DFT (PBEsol) gives monoclinic GaAlO₃ in C2/m a bulk elastic modulus of 181 GPa.

EAM (force field) predicts that AuAg in Pmma (keeping the PdAu lattice) (remark: without LO-TO splitting) has a highest-frequency Γ mode without LO–TO splitting of 182 cm-1.

When unstrained BeO (wurtzite, P63mc) is measured, the band gap is 10.6 eV. MS2 gives BeO in F-43m (+2% biaxial strain in the (110) plane) a computed band-gap energy of 7.2 eV.

DFT (r2SCAN) gives RuLiCl₆ in P1̄ a bulk elastic modulus of 19 GPa.

DFT (PBEsol) gives Au₂Nb₃Hf₃ in R32 an electronic density of states near the Fermi level (within about 0.4 eV) of 0.703 states/eV per atom, a Voigt–Reuss–Hill shear modulus of 83.45 GPa, a polycrystalline Young's modulus (Hill) of 215.2 GPa, a maximum zone-centre vibrational frequency of the computational cell of 272.0 cm-1, an E_mix (ref. Nb₃Au and Hf₃Au, both Pm3̄n) of -47.77 meV per atom and a polycrystalline Poisson's ratio ν (Hill average) of 0.290.

DFT (PBEsol) gives LiCsTe in P4/nmm (remark: doubtful) a me* of 0.68 mₑ.

DFT (PBEsol) predicts that Zn₂HgMg₃S₂Se₄ in P1 (remark: doubtful) has a hole effective mass (harmonic mean over directions) of 0.356 mₑ.

DFT (PBEsol) predicts that Al₃Ni₄Hf in P4/mmm has a lowest ω_opt(Γ) (< 0 if imaginary) of 102.1 cm-1, a basal-plane ρe-ph at room temperature of 21.40 micro-ohm cm, a c-axis resistivity due to electron-phonon scattering at room temperature of 22.62 micro-ohm cm, an EPC constant λ of 0.417 and an electron mean free path λ (300 K) of 5.433 nm.

DFT (PBEsol) gives K₄OBrI in I4mm a me* of 0.36 mₑ.

DFT (r2SCAN) predicts that Rh₅Nb in Cmmm has a maximum first-shell bond length around niobium of 2.734 angstrom.

DFT (PBEsol) gives GaCdAsS in R3m a formation energy from the elements of -0.5 eV atom⁻¹.

Measurements on ZrS2 (1T, P-3m1) find a band gap of 1.7 eV. SG4 gives ZrS₂ (zirconium disulphide) in R3̄m a computed band-gap energy of 0.7 eV.

DFT (PBEsol) gives Au₃CuAg₄Sb₄ in I4̄2m an electronic density of states near the Fermi level (within about 0.4 eV) of 0.306 states/eV per atom.

DFT (PBEsol) predicts that NiCoScB₂ in I4̄m2 has an electronic density of states near the Fermi level (within about 0.2 eV) of 0.404 states/eV per atom, a Voigt–Reuss–Hill shear modulus of 151.6 GPa, a polycrystalline Young's modulus (Hill) of 371.0 GPa, an elastic constant C11 of 379.5 GPa, an elastic constant C12 of 175.1 GPa and an elastic constant C13 of 133.1 GPa.

hybrid DFT (HSE06) predicts that Ni₂Ru₄NbTa in I4/mmm has a formation energy from the elements of -0.3 eV atom⁻¹.

When MoN (P63mc) at ambient pressure is measured, the volume is 10.01 Å³/atom (diffraction). TPSS predicts that MoN in P63/mmc (at 3 GPa) has a volume of 10 Å^3/atom.

r²SCAN-L predicts that W₂MoTi₃Ge₂Si in Amm2 has an electronic density of states near the Fermi level (within about 0.4 eV) of 0.750 states/eV per atom and an E_mix (ref. Ti₃Mo₃Ge₂Si and Ti₃W₃Ge₂Si, both P6̄2m) of -1.386 meV per atom.

MACE-MPA-0 (machine-learned potential) gives Al₃PtBa in I4mm an elastic constant C44 of 43.50 GPa, a polycrystalline Poisson's ratio ν (Hill average) of 0.284, a speed of sound (longitudinal, polycrystalline) of 4.226 km s⁻¹, a shear sound speed (polycrystalline) of 2.321 km s⁻¹ and a θD from elastic constants of 273.7 K.

hybrid DFT (HSE06) gives CdLi₂GeSe₂Te₂ in Fmm2 (ε_biax = +1% in the (010) plane) a lowest ω_opt(Γ) (< 0 if imaginary) of 45.23 cm-1.

In the lab, unstrained BP (cubic, F-43m) shows a static permittivity of 11 (298 K). DFT (r2SCAN) gives zinc blende boron monophosphide in F4̄3m (ε_[110] = -2%, uniaxial) a low-frequency dielectric constant of 9.

DFT (LDA) gives AgLaMg₂ in F4̄3m an electronic density of states near the Fermi level (within about 0.2 eV) of 0.577 states/eV per atom and a mean carrier speed at the Fermi energy of 3.497 10⁵ m/s.

hybrid DFT (HSE06) gives MoCo₂Nb₂Ta in Cmmm (keeping the TaNb₂W₂Mo lattice) a net spin moment of 0.6 μ_B/atom.

In experiments on unstrained ZnS (4H, P63mc), a = 3.81, c = 12.45 Å. In experiments on unstrained ZnS (phase not stated), the density is 4.09 g/cm³ (300 K). DFT (PBEsol) gives 4H-ZnS in P63mc (+2.4% biaxial strain in the (0001) plane) an a of 3.877 angstrom, a c-axis lattice parameter of 12.21 angstrom, a D_calc of 4.070 g cm⁻³, an avg. NN distance rNN of 2.330 angstrom, a shortest bond length from S to its first coordination sphere of 2.327 angstrom and a maximum first-shell bond length around sulfur of 2.354 angstrom.

PET-MAD-S 1.6 (machine-learned potential) predicts that ZnZrSc₂ in P4/mmm has a Voigt–Reuss–Hill shear modulus of 34.87 GPa, a polycrystalline Young's modulus (Hill) of 88.83 GPa, an elastic constant C11 of 109.1 GPa, an elastic constant C12 of 43.14 GPa, an elastic constant C13 of 48.94 GPa and an elastic constant C33 of 89.59 GPa.

hybrid DFT (HSE06) predicts that MgSr₂Ba in P4mm (keeping the BaSr₂Zn lattice) has an electronic density of states near the Fermi level (within about 0.2 eV) of 1.074 states/eV per atom and a mean carrier speed at the Fermi energy of 2.250 10⁵ m/s.

SevenNet-l3i5 (machine-learned potential) predicts that ZnGa₂In in Pmmm (remark: doubtful: it relaxed to a cell whose proportions differ from the given one's by over 8%) has a Voigt–Reuss–Hill shear modulus of 4.40 GPa, a polycrystalline Young's modulus (Hill) of 12.79 GPa, a polycrystalline Poisson's ratio ν (Hill average) of 0.455, a speed of sound (longitudinal, polycrystalline) of 2.845 km s⁻¹, a shear sound speed (polycrystalline) of 0.821 km s⁻¹ and a θD from elastic constants of 102.1 K.

OFR2 predicts that D019 Ti3In in P63/mmc has a formation energy from the elements of -0.2 eV atom⁻¹.

DFT (r2SCAN) gives SnB₂ZrS₃O₃ in P1 (keeping the PbB₂ZrS₃O₃ lattice) (remark: without LO-TO splitting) a highest-frequency Γ mode without LO–TO splitting of 1296 cm-1.

HSEsol+SOC predicts that AlCuMg in P6̄2m has a volume of 16 Å^3/atom.

PET-OMat-S (machine-learned potential) predicts that TiMoCo6 in P4/mmm (remark: without LO-TO splitting) has a highest-frequency Γ mode without LO–TO splitting of 263 cm-1.

DFT (LDA) predicts that Al₂MgSe₄ in P4̄2m has a formation energy from the elements of -1.0 eV atom⁻¹.

In the lab, Cu2ZnSnS4 (I-4) shows a volume of 20.02 Å³/atom (293 K, diffraction). N12 gives stannite copper zinc tin sulphide a volume of 19 Å^3/atom.